## C2HfSi [No. 115], biaxially strained by +0.75% in the (001) plane
PW91 results
volume: 13.4 Å³/atom

## Mg2SiO4 [Fd-3m]
PET-OMAD-S (machine-learned potential) results
volume: 9.4 Å³/atom
measured: volume = 9.36 Å³/atom (diffraction)

## rock-salt CaTe [Fm-3m]
LDA results
volume: 30.2 Å³/atom
measured: volume = 31.93 Å³/atom (diffraction)

## half-Heusler PdSbSc, at 3 gigapascals
optB88-vdW results
volume: 21.3 Å³/atom